Calculations on AlGaN<sub>4</sub>SiZn (space group Pc) (start: r²SCAN) with GW (G0W0 from r²SCAN) yield a calculated band-gap energy of 5.2 eV. With hybrid DFT (HSE06), we obtain for CaCdN<sub>4</sub>Si<sub>2</sub> (space group I-4) a calculated band-gap energy of 3.5 eV. Calculations on Li4O(OH)2 (space group I4/mmm) with GW (G0W0 from r²SCAN) yield a calculated band-gap energy of 7.5 eV. With TASK, we obtain for Be<sub>2</sub>O<sub>4</sub>Si (space group I-42d) a calculated band-gap energy of 8.3 eV. Experimentally, Be2O4Si (R-3) has a band gap of 8.5 eV (single crystal, 300 K, estimate from VUV reflection and luminescence excitation spectra). Calculations on LiMgZnBeScSe5 (space group P1) with hybrid DFT (HSE06) yield a calculated band-gap energy of 2.3 eV. Calculations on Ga4As2O9 (space group Pbam) with hybrid DFT (HSE06) yield a calculated band-gap energy of 4.9 eV. Calculations on As<sub>2</sub>CaMn<sub>2</sub> (space group P-3m1) with hybrid DFT (HSE06) yield a calculated band-gap energy of 1.0 eV. Calculations on GeSi<sub>7</sub> (space group Pmma) with DFT (r2SCAN) yield a calculated band-gap energy of 0.7 eV. Calculations on AgKO<sub>6</sub>V<sub>2</sub> (space group C2/c) with hybrid DFT (HSE06) yield a calculated band-gap energy of 3.5 eV. With hybrid DFT (HSE06), we obtain for B<sub>2</sub>O<sub>11</sub>Sn<sub>4</sub> (space group P-1) a calculated band-gap energy of 3.0 eV. Calculations on Al<sub>4</sub>BaO<sub>7</sub> (space group Pnma) with hybrid DFT (HSE06) yield a calculated band-gap energy of 6.0 eV. With r²SCAN+rVV10, we obtain for K3La4InSe8 (space group R-3m) a calculated band-gap energy of 1.4 eV. With r²SCAN+rVV10, we obtain for CaZn2As2 (space group P-3m1) a calculated band-gap energy of 0.9 eV. With DFT (r2SCAN), we obtain for Ba16Sr7PtU8O48 (space group I4/m) a calculated band-gap energy of 0.9 eV. With DFT (r2SCAN), we obtain for Mn<sub>3</sub>N<sub>4</sub>Ti (space group Pm-3m) a calculated band-gap energy of 0.0 eV. With PBE0, we obtain for DyK<sub>2</sub>O<sub>6</sub>Re (space group Fm-3m) (remark: 4f levels left out) a calculated band-gap energy of 3.6 eV. Calculations on BiK<sub>3</sub>S<sub>4</sub> (space group I-43m) with hybrid DFT (HSE06) yield a calculated band-gap energy of 2.2 eV. Calculations on Al<sub>31</sub>CuSn<sub>16</sub>Te<sub>16</sub> (space group P2) with HSEsol yield a calculated band-gap energy of 0.7 eV. Calculations on Ir<sub>2</sub>Mg<sub>6</sub>O<sub>9</sub> (space group P-31m) with hybrid DFT (HSE06) yield a calculated band-gap energy of 3.7 eV. With hybrid DFT (HSE06), we obtain for EuBO3 (space group P21/m) a calculated band-gap energy of 2.7 eV. Calculations on CaO<sub>2</sub>Pd (space group P4/mmm) with hybrid DFT (HSE06) yield a calculated band-gap energy of 0.1 eV. With hybrid DFT (HSE06), we obtain for GdO<sub>4</sub>Pa (space group R-3m) a calculated band-gap energy of 5.0 eV. Calculations on Tm2CrO6 (space group C2/c) with hybrid DFT (HSE06) (remark: 4f levels left out) yield a calculated band-gap energy of 3.0 eV. Calculations on Ag4HgGe2S7 (space group Cc) with DD-RSH-CAM with spin-orbit coupling yield a calculated band-gap energy of 2.0 eV.